First-principles data

According to hybrid DFT (HSE06), Sr₂PtCd₃Ga₄ [P-4m2, No. 115] has a DOS near E_F (about ±0.2 eV) of 0.383 states/eV per atom.

According to LAK, Ti₃C₂N [Immm, No. 71] has a DOS near E_F (about ±0.2 eV) of 0.240 states/eV per atom.

At the vdW-DF-C09 level, Zr₃S₃Se₂Te [P3m1, No. 156] (+0.8% biaxial strain in the (0001) plane) shows a DOS near E_F (about ±0.2 eV) of 0.211 states/eV per atom.

According to GLLB-SC, MgTl₂CdF₆ [P4/mmm, No. 123] (at 3 GPa) has an electron effective mass m* of 0.53 m0.

According to hybrid DFT (HSE06), MnFe₃Co₃ [Fmm2, No. 42] (-1.2% uniaxial strain along [010]) has a calculated VBM–CBM gap of 0.00 eV.

At the r²SCAN+rVV10 level, Ti2ScN [R-3m] (on the lattice of Ti2GaN) shows a DOS near E_F (about ±0.2 eV) of 0.840 states/eV per atom and a mean Fermi speed of 2.627 10⁵ m/s.

At the r²SCAN-L level, Ni₃Te₄ [R-3m, No. 166] (at 5 GPa) shows a calculated VBM–CBM gap of 0.00 eV.

At the Stillinger-Weber (force field) level, 4H-ZnS [P63mc] (+1% uniaxial strain along [0001]) shows an energy relative to the unstrained structure of 0.388 meV per atom and a σ (uniaxial, tension positive) of 0.625 GPa.

According to DFT (r2SCAN), Cs₃K₂AuBi₂ [R-3m, No. 166] has a calculated E_g^dir of 1.260 eV.

According to DFT (r2SCAN), Cd5MgS3Se3 [P3m1] has a hole effective mass (harmonic mean over directions) of 0.386 m0.

According to DFT (r2SCAN), In₃S₄ [Cmmm, No. 65] has a DOS near E_F (about ±0.2 eV) of 0.133 states/eV per atom.

According to PET-MAD-S 1.6 (machine-learned potential), Li6UO6 [R-3m] (+2% biaxial strain in the (0001) plane) has an energy relative to the unstrained structure of 5.132 meV per atom and a ⟨σ_∥⟩ (tension positive) of 3.485 GPa.

At the WC level, CoAgSn₂ [P-3m1, No. 164] shows a DOS near E_F (about ±0.2 eV) of 0.669 states/eV per atom and a mean Fermi speed of 5.306 10⁵ m/s.

According to HSE06+D3, tetragonal CHN [I4mm, No. 107] (at 3 GPa) has a mean atomic volume of 10.8 Å3/atom.

According to DFT (r2SCAN), Mn₂NiIn₃ [P4/mmm, No. 123] has a magnetic moment of 1.13 μB per atom.

At the PET-OMat-S (machine-learned potential) level, Cs₂Lu₂Bi₂S [I4/mmm, No. 139] shows a single-crystal elastic constant C44 of 6.35 GPa, a Poisson's ratio (Voigt–Reuss–Hill average) of 0.243, a polycrystalline P-wave velocity of 2.585 km/s, an isotropic aggregate V_S of 1.506 km/s and a Debye temperature (elastic) of 147.2 K.

At the hybrid DFT (HSE06) level, MgIn2Se4 [I-4] shows a mean atomic volume of 29.0 Å3/atom.

At the BEEF-vdW level, Ni5AuIn9 [P31m] (remark: doubtful: it includes the strain energy of another functional's geometry) shows a formation energy per atom of -0.09 eV per atom.

At the r²SCAN+D3(BJ) level, CS₂ [P4₂/mnm, No. 136] (at 4.5 GPa) (remark: without LO-TO splitting) shows a highest optical phonon frequency at Γ of 1547 cm^-1. When CS2 (Cmce) at ambient pressure is measured, the highest zone-centre phonon is 1530 cm⁻¹ (ATR infrared).

At the TASK level, C₈H₃₂N₄O₁₆P₄ [I-4, No. 82] (at 2 GPa) shows an electron effective mass m* of 1.26 m0.

At the hybrid DFT (HSE06) level, CeY₃Rh₄P₄ [C2, No. 5] shows a calculated VBM–CBM gap of 0.00 eV.

At the EAM (force field) level, Fe5Pt4Ni [Pmmm] (+3.6% biaxial strain in the (001) plane) shows an energy relative to the unstrained structure of 27.32 meV per atom and a ⟨σ_∥⟩ (tension positive) of 9.770 GPa.

According to DFT (LDA), H2Hg2O3 [P-3m1] (remark: without LO-TO splitting) has a highest optical phonon frequency at Γ of 3472 cm^-1.

According to DFT (LDA), FePd6Pt [P4/mmm] has a DOS near E_F (about ±0.2 eV) of 1.279 states/eV per atom, an electron spin polarization in an energy window around E_F of -12.08 % and a max. atomic spin moment m_s of 3.245 μB.

According to hybrid DFT (HSE06), Rb5LiSbAs [R3m] (on the lattice of K5LiSbAs) has a calculated E_g^dir of 1.581 eV and a hole effective mass (harmonic mean over directions) of 1.152 m0.

At the DFT (PBEsol) level, Sr2Zn4GeSi3 [P-4m2] (+2% biaxial strain in the (001) plane, other dimensions held) shows a DOS near E_F (about ±0.2 eV) of 0.221 states/eV per atom, an energy relative to the unstrained structure of 7.368 meV per atom and a ⟨σ_∥⟩ (tension positive) of 2.979 GPa.

According to DFT (PBEsol), CuPd6Sb2 [P-62m] (remark: doubtful) has a DOS near E_F (about ±0.2 eV) of 0.505 states/eV per atom.

According to r²SCAN+D3(BJ), TaSn₃S₄Te₄ [Pm, No. 6] has a mean atomic volume of 29.9 Å3/atom.

According to r²SCAN+D3(BJ), SnZrSe2Te2 [Cm] (-2.4% biaxial strain in the (100) plane) has a longest Zr bond length in the first coordination shell of 2.960 angstrom and a (100) out-of-plane strain of 1.586 %.

At the MACE-MPA-0 (machine-learned potential) level, LaSH [P-6m2, No. 187] shows a B_0 of 79 GPa.

At the hybrid DFT (HSE06) level, Al₂BN₂Sb [P3m1, No. 156] shows a DOS near E_F (about ±0.4 eV) of 0.091 states/eV per atom.

According to vdW-DF-C09, Ca₂PtPdPb₄ [Amm2, No. 38] (on the lattice of Ba2PtPdPb4) has a DOS near E_F (about ±0.2 eV) of 0.466 states/eV per atom.